At the LDA+SOC level, BiScO3 in R3c (-1.5% biaxial strain in the (0001) plane) (remark: doubtful) shows a hole mass (harmonic mean over directions) of 1.672 m_e.
At the HSE06 level, CsBa2AsBr2 in No. 187 (-1.5% biaxial strain parallel to (0001)) shows a calculated band gap of 1.48 eV.
According to PBE, ordered Zr0.5Ti0.5Si in No. 31 (+1% biaxial strain parallel to (001)) has a volume of 16.6 Å³/atom.
At the CHGNet 0.3.0 (machine-learned potential) level, ordered Cd0.5Zn0.5Te in No. 115 (remark: without LO-TO splitting) shows a highest zone-center phonon of 127 cm-1.
According to PBE, Ga2NSb in No. 156 has a volume of 19.7 Å³/atom.
At the WC level, the copper cadmium indium oxide CuCdInO3 in No. 156 (remark: doubtful: it includes the strain energy of another functional's geometry) shows a formation energy of -0.92 eV/atom.
At the LDA level, AlBP2 in R3m shows an elastic Debye temperature of 705.8 K.
According to LDA, α-Sr3P2O8 in R-3m (+0.8% biaxial strain in the (0001) plane) has a lowest optical phonon at the zone centre (negative if imaginary) of 50.89 cm⁻¹, a mean electronic relative permittivity of 3.224, a long-wavelength refractive index (mean over directions) of 1.796 and a birefringence (extraordinary less ordinary index) of 0.011.
At the revPBE level, NiAl4 in C2/m shows a calculated band gap of 0.00 eV.
According to CHGNet 0.3.0 (machine-learned potential), ordered AgTa0.5Nb0.5O3 in No. 146 (+2.4% biaxial (11-20) strain at constant perpendicular cell length) has an energy relative to the unstrained cell of 9.829 meV/atom and a mean in-plane stress, positive in tension of 4.519 GPa.
At the r2SCAN level, hunchunite (Au2Pb) shows a volume of 21.7 Å³/atom. In experiments on it, the volume is 20.75 Å³/atom (diffraction).
At the PW91 level, the cerium palladium silicide CePd2Si2 in No. 139 (-0.8% biaxial strain parallel to (001)) (remark: doubtful: it includes the strain energy of another functional's geometry) shows an energy relative to the unstrained cell of 5.810 meV/atom.